Calculations on trigonal TiCrN2 (space group P-3m1, no. 164) (at p = 15 GPa) with PBEsol (remark: doubtful) yield a length of lattice vector a of 2.716 Å, a c lattice constant of 5.193 Å, a mass per unit volume of 6.400 g/cc, a mean nearest-neighbour distance of 2.018 Å and a ⟨d⟩ from the Cr site to its 6 NNs of 2.000 Å.

Calculations on tetradymite-type Sb2SeTe2 (space group R-3m, no. 166) (-1% (0001) biaxial strain) with SevenNet-l3i5+D3(BJ) (machine-learned potential) yield a volume per atom of 29.4 Å3/atom. Measurements on unstrained Sb2SeTe2 (R-3m) find a volume of 30.32 Å³/atom (302 K, diffraction).

With LDA, we obtain for hexagonal MgS (space group P6_3mc, no. 186) (+1.2% (0001) biaxial strain) a (0001) out-of-plane strain of -1.181 %.

Calculations on orthorhombic FeNbO2Se2 (space group Cmmm, no. 65) with CHGNet 0.3.0 (machine-learned potential) (remark: not the ground state; without LO-TO splitting) yield a highest-frequency Γ mode without LO–TO splitting of 675 1/cm.

Calculations on tetragonal CoNi2Ge6 (space group I4/mmm, no. 139) with PW91 yield a calculated electronic band gap of 0.00 eV.

With WC, we obtain for CdInAlO4 (space group R3m) (at 6 GPa) a calculated lowest direct bandgap of 1.032 eV.

Calculations on tetragonal Na2MnNiO4 (space group I-4m2, no. 119) (-1.6% (100) biaxial strain) with PBEsol yield a volume per atom of 9.6 Å3/atom.

Calculations on trigonal ZrMoN2 (space group P-3m1, no. 164) with SevenNet-l3i5 (machine-learned potential) yield a polycrystalline shear modulus in the Voigt-Reuss-Hill approximation of 87.48 GPa, an isotropic Young's modulus in the Voigt–Reuss–Hill (VRH) scheme of 241.3 GPa, an elastic stiffness c11 of 411.2 GPa, an elastic stiffness c12 of 239.7 GPa, an elastic stiffness c13 of 320.6 GPa and an elastic stiffness c33 of 496.7 GPa.

With MACE-MPA-0 (machine-learned potential), we obtain for hexagonal Co6TaGeSi (space group P-6, no. 174) (remark: without LO-TO splitting) a highest-frequency Γ mode without LO–TO splitting of 297 1/cm.

Calculations on a sheet of SnPtS2Se2 with PW91 yield an ionisation energy of 5.53 eV.

Calculations on Ca2NCl (space group P-3m1) with HSE06@PBE yield a calculated lowest direct bandgap of 3.515 eV.

Calculations on beta-tridymite SiO2 (space group P63/mmc) with r2SCAN (remark: doubtful) yield a reciprocal of the direction-averaged inverse hole effective mass of 1.472 m_0.